Formula; Space group; System; Method; Remark; Highest-frequency Γ mode without LO–TO splitting [cm-1]; experimental value
AgSbSeTe; P3m1, #156; +2% equibiaxial strain in (0001); GGA-PBE; without LO-TO splitting; 138; -
ordered Sc0.5Al0.5N; R-3m, #166; -; GGA-PBEsol; without LO-TO splitting; 681; -
Ta2In3; P4/m, #83; -; GGA-PBEsol; without LO-TO splitting; 179; -
ordered InP0.5Sb0.5; P-4m2, #115; same cell size and shape as In2PAs; PBEsol+D3(BJ)-ATM; without LO-TO splitting; 341; -
Pb2SnTiO6; P4mm, #99; -; MACE-MPA-0 (machine-learned potential); without LO-TO splitting; 713; -
gamma-copper(I) iodide; -; external pressure of 8 GPa; GGA-PBE; without LO-TO splitting; 178; CuI (F-43m) at ambient pressure: highest zone-centre phonon = 133 cm⁻¹ (single crystal, 80 K, Raman)
TiRuIrAl; P4mm; +2% uniaxial strain along [110], other dimensions held; GGA-PBEsol; without LO-TO splitting; 401; -
LiAg3Cl4; P-43m, #215; -; optB88-vdW; without LO-TO splitting; 362; -
wurtzite Si0.5Ge0.5; P6_3mc, #186; uniaxial [1-100] strain of +2%, laterally clamped; PET-MAD-S 1.6 (machine-learned potential); without LO-TO splitting; 406; Si0.5Ge0.5 (diamond-type random alloy, Fd-3m): highest zone-centre phonon = 490 cm⁻¹ (film, 300 K, Raman scattering)
B20 iron monosilicide; -; -; r²SCAN; without LO-TO splitting; 489; highest zone-centre phonon = 466 cm⁻¹ (cubic, single crystal, 20 K, infrared reflectivity with Kramers-Kronig analysis)
AlBN2; P3m1, #156; uniaxial [0001] strain of +2.4%, laterally clamped; CHGNet 0.3.0 (machine-learned potential); without LO-TO splitting; 928; -
PbGe9; Imm2, #44; -; PET-OMat-S (machine-learned potential); without LO-TO splitting; 266; -
LiScBi2O7; C2; -; GGA-PBE; without LO-TO splitting; 615; -
SiZrO4; Cmmm; -; LDA; without LO-TO splitting; 851; SiZrO4 (zircon, tetragonal, I41/amd): highest zone-centre phonon = 1008 cm⁻¹ (Raman spectroscopy)
LiAgCl2; P4/mmm, #123; -; GGA-PBEsol; without LO-TO splitting; 227; -
4H-germanium carbide; -; -; GFN1-xTB (tight binding); without LO-TO splitting; 685; -